| compound | symmetry | case | experimental value | functional | remark | result |
|---|---|---|---|---|---|---|
| 2H-tungsten disulfide | - | neutral sulfur antisite on the tungsten site, supercell of 24 atoms | WS2 (layered van der Waals crystal, P63/mmc): band gap = 1.4 eV (300 K, ionic liquid-gated ambipolar transistor transfer curves) | GFN1-xTB (tight binding) | doubtful: it relaxed to a cell whose proportions differ from the given one's by over 8% | computed maximum gap around the Fermi energy 0.571 eV; computed E_LUMO − E_HOMO 0.288 eV |
| Cd2MgS3 | P63mc, No. 186 | indium on the cadmium site (site 2 of 2), 1/12 substitution | - | PBEsol | doubtful: the moment doesn't fit the electron count, so bands are partly filled on this k-mesh | computed maximum gap around the Fermi energy 1.291 eV; computed E_LUMO − E_HOMO 0.000 eV |
| AlIn3N4 | P3m1, No. 156 | - | - | PBEsol | - | computed maximum gap around the Fermi energy 0.233 eV; computed E_LUMO − E_HOMO 0.233 eV |
| MoWSe4 | P-6m2, No. 187 | -1.6% biaxial strain in the (0001) plane | Mo0.5W0.5Se2 (monolayer, P63/mmc): optical gap = 1.63 eV (monolayer, 12 K, photoluminescence) | LDA | - | computed maximum gap around the Fermi energy 0.767 eV; computed E_LUMO − E_HOMO 0.767 eV |
| Ge7Si3 | R3m, No. 160 | neutral germanium antisite on the silicon site (site 3 of 3), supercell of 40 atoms | - | HSE06 | - | computed maximum gap around the Fermi energy 0.967 eV; computed E_LUMO − E_HOMO 0.967 eV |
| AlYIn2N4 | P3m1, No. 156 | at a (0001) biaxial strain of +1.5%, indices referred to the ordered structure's axes | - | HSE03 | - | computed maximum gap around the Fermi energy 1.444 eV; computed E_LUMO − E_HOMO 1.444 eV |
| galena (PbS) | Fm-3m | - | band gap = 0.4 eV (galena) | optB86b-vdW | - | computed maximum gap around the Fermi energy 0.481 eV; computed E_LUMO − E_HOMO 0.481 eV |
| rutile MgF2 | P42/mnm | Zn substituting for Mg, 1 in 8 | undoped MgF2 (P42/mnm): band gap = 12.2 eV | PBEsol | - | computed maximum gap around the Fermi energy 5.827 eV; computed E_LUMO − E_HOMO 5.827 eV |
| Ga2In2SSe3 | P3m1, No. 156 | neutral selenium antisite on the sulfur site, supercell of 32 atoms | - | PBE0@PBE | - | computed maximum gap around the Fermi energy 1.845 eV; computed E_LUMO − E_HOMO 1.845 eV |
| zinc silicon nitride | R3m, No. 160 | germanium on the silicon site, 1/7 substitution | - | GLLB-SC | - | computed maximum gap around the Fermi energy 1.418 eV; computed E_LUMO − E_HOMO 1.418 eV |
| InSc2YN4 | I-4m2, No. 119 | carbon on the nitrogen site (next to 1 In, 3 Sc and 2 Y), 1/16 substitution | - | r2SCAN | - | computed maximum gap around the Fermi energy 0.583 eV; computed E_LUMO − E_HOMO 0.000 eV |
| MoWS4 | P-6m2 | V substituting for Mo, under -1% of biaxial strain in the (0001) plane, 1 in 4 | undoped MoWS4 (alloy, P63/mmc): band gap = 1.4 eV (photoluminescence at ambient conditions) | GFN1-xTB (tight binding) | - | computed maximum gap around the Fermi energy 0.640 eV; computed E_LUMO − E_HOMO 0.000 eV |
| Ni2RbCsCl6 | P-6m2, No. 187 | neutral vacancy on the chlorine sublattice (site 1 of 2), supercell of 30 atoms | - | PBE | - | computed maximum gap around the Fermi energy 0.537 eV; computed E_LUMO − E_HOMO 0.177 eV |
| AlGa3O6 | Cm, No. 8 | - | Al0.5Ga1.5O3 (alloy, monoclinic beta, C2/m): band gap = 5.15 eV (film, XPS energy loss onset) | HSE06@PBE | - | computed maximum gap around the Fermi energy 4.497 eV; computed E_LUMO − E_HOMO 4.497 eV |
| VNbO5 | Cm, No. 8 | tantalum on the niobium site, 1/4 substitution | - | LDA | - | computed maximum gap around the Fermi energy 1.538 eV; computed E_LUMO − E_HOMO 1.538 eV |
| MgCdS2 | P3m1, No. 156 | - | - | PBE+D3(BJ) | - | computed maximum gap around the Fermi energy 1.920 eV; computed E_LUMO − E_HOMO 1.920 eV |
| Zn4MgSSe4 | R3m, No. 160 | neutral vacancy on the selenium sublattice (site 3 of 4), supercell of 30 atoms | - | r2SCAN | - | computed maximum gap around the Fermi energy 2.070 eV; computed E_LUMO − E_HOMO 2.070 eV |
| AlB2N2P | Cm, No. 8 | oxygen on the nitrogen site (next to 1 B), 5% O substitution | - | PBE+D3(BJ) | - | computed maximum gap around the Fermi energy 0.520 eV; computed E_LUMO − E_HOMO 0.000 eV |
| Al2GeSiO7 | Cm, No. 8 | fluorine on the oxygen site (site 5 of 5), 3.57% F substitution | - | PBEsol | - | computed maximum gap around the Fermi energy 2.236 eV; computed E_LUMO − E_HOMO 0.150 eV |
| MgCdZn2O4 | Pm | - | - | r²SCAN+D3(BJ) | - | computed maximum gap around the Fermi energy 1.164 eV; computed E_LUMO − E_HOMO 1.164 eV |
| H2Cd2O2BrCl | P3m1, No. 156 | - | - | PBEsol | - | computed maximum gap around the Fermi energy 1.587 eV; computed E_LUMO − E_HOMO 1.587 eV |
| M'-YTaO4 | P2/c | As substituting for O (3-fold site), 1 in 16 | YTaO4 (P2/c): optical gap = 5.1 eV (at an unstated temperature, from absorption and luminescence, on a powder) | HSE06@PBE | - | computed maximum gap around the Fermi energy 1.374 eV; computed E_LUMO − E_HOMO 1.117 eV; total spin moment per cell 0.999 μB; maximum spin magnetic moment on a single atom 0.242 μB |
| Ge3Si | R-3m, No. 166 | neutral germanium antisite on the silicon site, supercell of 32 atoms | - | PBEsol | - | computed maximum gap around the Fermi energy 0.211 eV; computed E_LUMO − E_HOMO 0.211 eV |
| nitratine (sodium nitrate) | R-3c, No. 167 | lithium on the sodium site, 1/8 substitution | - | r2SCAN | - | computed maximum gap around the Fermi energy 3.547 eV; computed E_LUMO − E_HOMO 3.547 eV |
| WSeTe | P-6m2, No. 187 | neutral selenium antisite on the tellurium site, supercell of 24 atoms | - | PBE0@PBE | doubtful: the step to a band edge, which was taken from another method's bands, may not hold here | computed maximum gap around the Fermi energy 1.857 eV; computed E_LUMO − E_HOMO 1.857 eV |
| ZnMg6O7 | R-3m, No. 166 | nitrogen on the oxygen site (site 3 of 4), 14.3% N substitution | - | PBE | doubtful: the moment doesn't fit the electron count, so bands are partly filled on this k-mesh | computed maximum gap around the Fermi energy 1.190 eV; computed E_LUMO − E_HOMO 0.000 eV |
| Cd4S2SeTe | Pm, No. 6 | neutral cadmium antisite on the tellurium site, supercell of 32 atoms | - | HSE06 | - | computed maximum gap around the Fermi energy 0.865 eV; computed E_LUMO − E_HOMO 0.810 eV |
| In2GeSiO7 | Cm, No. 8 | - | - | HSE03 | - | computed maximum gap around the Fermi energy 3.690 eV; computed E_LUMO − E_HOMO 3.690 eV |
| LiNbO3-type zinc metagermanate | R3c, No. 161 | neutral zinc antisite on the germanium site, supercell of 40 atoms | - | HSE06 | - | computed maximum gap around the Fermi energy 3.192 eV; computed E_LUMO − E_HOMO 0.280 eV; total spin moment per cell 1.997 μB; maximum spin magnetic moment on a single atom 0.186 μB |
| AlInSb2 | P-4m2, No. 115 | tellurium on the antimony site, 1/16 substitution | - | MS2 | - | computed maximum gap around the Fermi energy 0.834 eV; computed E_LUMO − E_HOMO 0.000 eV |
| Mo2W2S5Se3 | P3m1, No. 156 | - | - | HSE06@PBE | - | computed maximum gap around the Fermi energy 0.776 eV; computed E_LUMO − E_HOMO 0.776 eV |
| AlGaN2 | Cm, No. 8 | carbon on the nitrogen site (site 2 of 6), 1/12 substitution | - | r²SCAN+D3(BJ) | doubtful: the moment doesn't fit the electron count, so bands are partly filled on this k-mesh | computed maximum gap around the Fermi energy 2.701 eV; computed E_LUMO − E_HOMO 0.000 eV |